Compound & Space group & Case & measured & Theory & Remark & Result \\
\hline
fcc Au & - & (111) plane strained biaxially by -0.75% & unstrained Au (Fm-3m): band gap 0 eV (a metal, no gap) & HSEsol & - & calculated band-gap energy 0.0 eV \\
MoRh3Pt4 & I4/mmm & - & - & r²SCAN & - & density of states within about 0.2 eV of the Fermi energy 1.213 states/eV per atom \\
C$_{4}$H$_{5}$N$_{3}$O$_{5}$ & No. 2 & biaxially strained by -3.6% in the (001) plane, cell otherwise fixed & - & HSE06+D3(BJ) & - & calculated band-gap energy 3.8 eV \\
La5Ag4Zn & P4/mmm & - & - & PET-OMAD-S (machine-learned potential) & doubtful: it relaxed to a cell whose proportions differ from the given one's by over 8% & lowest ω$_{opt}$(Γ) (< 0 if imaginary) 28.55 1/cm \\